Simulation summary

DFT-PBEsol run on InGaAlAs3 (space group Cm) finished: volume = 24.4 Å³ per atom
PET-OMAD-S (machine-learned potential) run on Te2MoO9 (space group P-3m1, no. 164), at 5 GPa finished: volume = 14.0 Å³ per atom
rev-vdW-DF2 run on BN (space group P-6m2, no. 187) finished: energy relative to the P63/mmc structure = -2.37 meV/atom
GFN1-xTB (tight binding) run on Ge8Si7C (space group Cm) finished: volume = 21.4 Å³ per atom
TPSS run on NbZr2N3 (space group P-3m1, no. 164), same cell size and shape as HfZr2N3 finished: density of states within about 0.2 eV of the Fermi level = 0.391 states/eV per atom
DFT-r2SCAN run on BaPbSn2O6 (space group P4/mmm, no. 123) finished: electron effective mass = 0.25 electron masses
PBEsol+D3(BJ) run on LiHF2 (space group R-3m, no. 166) finished: volume = 8.4 Å³ per atom
DFT-PBEsol run on In5AlP4As2 (space group Cm) finished: electron effective mass = 0.05 electron masses
DFT-PBEsol run on NbN (space group Fm-3m, no. 225) finished: volume = 10.5 Å³ per atom; vs experiment: volume 10.52 Å³/atom (diffraction)
r2SCAN+rVV10 run on CdI2-type HfSe2, (0001) biaxial strain, ε∥ = +1%, ε⊥ = 0 (remark: without LO-TO splitting) finished: highest zone-center phonon = 217 cm⁻¹
DFT-PBE run on Pd2GeSi (space group P21/m, no. 11) finished: formation energy = -0.47 eV per atom
HSE06@PBE run on ice VIII (H2O) finished: theoretical smallest direct gap = 7.413 eV; vs experiment: H2O (ice, P63/mmc): optical gap 7.4 eV (ultraviolet absorption edge)
revTPSS run on AlInO3 (space group R3c, no. 161) finished: electron effective mass = 0.28 electron masses
DFT-PBEsol run on Sc2Ti2O7 (space group C2/m, no. 12) (remark: without LO-TO splitting) finished: highest zone-center phonon = 871 cm⁻¹
PET-OMat-S (machine-learned potential) run on Au (space group Fm-3m) finished: volume = 17.9 Å³ per atom; vs experiment: volume 16.88 Å³/atom (293 K, diffraction)
PBE+D3(BJ) run on CaCdPb (space group P-62m, no. 189) finished: volume = 27.7 Å³ per atom
DFT (LDA) run on LaYAl2O6 (space group I-42m, no. 121), under uniaxial strain of -2.4% in the [100] direction finished: hole mass (harmonic mean over directions) = 0.956 m_e
optB86b-vdW run on V6SnGe (space group P-6m2) finished: theoretical band gap = 0.00 eV
PET-OMat-S (machine-learned potential) run on GeSb2Se2Te2 (space group Imm2) (remark: without LO-TO splitting) finished: highest zone-center phonon = 196 cm⁻¹
DFT-r2SCAN run on NaBr (space group Fm-3m, no. 225), same cell size and shape as AgBr finished: theoretical band gap = 5.27 eV; vs experiment: unstrained NaBr (NaCl structure, Fm-3m): band gap 7.5 eV
PET-OMAD-S (machine-learned potential) run on omega-Ti, at 4 GPa finished: lowest optical phonon at the zone centre (negative if imaginary) = 127.8 cm⁻¹
DFT-PBE run on In3GaSe3S, sheet, -1.2% biaxial strain in its plane (remark: doubtful) finished: ionization energy = 5.89 eV
DFT-PBEsol run on NiSi (space group Pmmn, no. 59), at 12 GPa finished: density of states within about 0.2 eV of the Fermi level = 0.252 states/eV per atom, mean Fermi velocity = 5.847 10⁵ m/s
optB88-vdW run on NaLuSe2 (space group R-3m, no. 166) (remark: without LO-TO splitting) finished: highest zone-center phonon = 185 cm⁻¹
GFN1-xTB (tight binding) run on Ge7C (space group P3m1, no. 156) finished: lowest optical phonon at the zone centre (negative if imaginary) = 35.81 cm⁻¹
DFT-r2SCAN run on Ba3PbTa2O9 (space group P63/mmc, no. 194) finished: hole mass (harmonic mean over directions) = 0.919 m_e
DFT-PBE run on TaPtSi (space group F-43m, no. 216) finished: density of states within about 0.2 eV of the Fermi level = 1.172 states/eV per atom, mean Fermi velocity = 2.635 10⁵ m/s
GFN1-xTB (tight binding) run on WMoS4 (space group P-6m2, no. 187), biaxial ε∥ = +0.75%, (0001) plane (remark: doubtful: it relaxed to a cell whose proportions differ from the given one's by over 8%) finished: energy relative to the unstrained cell = 1.272 meV/atom, mean in-plane stress, positive in tension = 1.574 GPa
DFT-PBE run on Na3ClI2 (space group P-3m1) (remark: without LO-TO splitting) finished: highest zone-center phonon = 189 cm⁻¹
PET-MAD-S 1.6 (machine-learned potential) run on TiRuCN (space group Cm, no. 8) finished: bulk modulus = 223 GPa
DFT (LDA) run on Ba2ZrSnO6 (space group P4/mmm, no. 123) finished: theoretical band gap = 1.91 eV; vs experiment: BaZr0.5Sn0.5O3 (alloy, Pm-3m): band gap 4.2 eV (UV-vis diffuse reflectance at room temperature)
non-SCC DFTB (tight binding) run on beta-Si3N4 (space group P63/m, no. 176), biaxial ε∥ = +2.4%, (0001) plane finished: energy relative to the unstrained cell = 22.25 meV/atom, mean in-plane stress, positive in tension = 13.64 GPa